Calculated properties

(11-20) MgZnO2 surface in P3m1, 6.5 Å thick
functional: PBEsol
ionisation energy: 5.8 eV

α-TeI, nanosheet, 2-layer slab
functional: PBE+D3(BJ)
conduction band minimum below the vacuum level: 4.7 eV

InGa2AlO6 in R3, neutral Ga vacancy defect (Vac(Ga)) (site 1 of 2), pure-element reservoirs, 40-atom supercell
functional: MACE-MPA-0 (machine-learned potential)
E_form: 7.7 eV

LiFe2ZnAs2 in P4mm, Cu replacing Li (Cu(Li)), on 1 of 4 sublattice sites
functional: PBE
a-axis length: 3.879 Å
c-axis lattice parameter: 5.679 Å
average distance from the dopant site to its 9 nearest neighbors: 2.689 Å
relative change in volume per atom: -0.827 %

AlIn3P4 in P-43m, neutral Al-on-In antisite (Al(In)), pure-element reservoirs, 32-atom supercell
functional: SevenNet-l3i5+D3(BJ) (machine-learned potential)
E_form: -0.7 eV

(100) BaZrGe2 surface in Pmn2_1, 7.8 Å thick
functional: PBEsol
remark: doubtful: it includes the strain energy of another functional's geometry
E_surf: 0.7 J m⁻²

NaLiZn3Te4 in P-43m
functional: PBEsol
directionally averaged hole effective mass (harmonic mean): 0.246 m_0
GH: 16.71 GPa
Young's modulus (Voigt–Reuss–Hill average): 43.30 GPa
elastic stiffness c11: 54.82 GPa
elastic stiffness c12: 25.42 GPa
elastic stiffness c44: 18.21 GPa

BN in P-6m2, neutral native B interstitial (B(i)), 36-atom supercell at -3% (0001) epitaxial strain
functional: HSE06@PBE
calculated highest occupied to lowest unoccupied eigenvalue gap: 1.895 eV
cell spin magnetic moment: 1 μB
largest atomic spin magnetic moment: 0.133 μB

InAlSb2 in P-4m2
functional: PBEsol
highest Gamma-point phonon wavenumber of the calculated cell: 308.4 cm⁻¹

KPb2 in Fd-3m
functional: PBEsol
remark: doubtful: the k-mesh, or the interpolation on it, may be too coarse
average volume per atom: 34 Å^3/atom
observed: KPb2 (P63/mmc): volume = 34.44 Å³/atom (diffraction)

(100) Sr2CN2Cl2 surface in C2/m, 4.8 Å thick
functional: revPBE
E_surf: 0.5 J m⁻²

AlGa3P4 in P-43m, Si substituting for Al, 1 in 4
functional: PBE
remark: doubtful: it includes the strain energy of another functional's geometry
substitution energy: 1.9 eV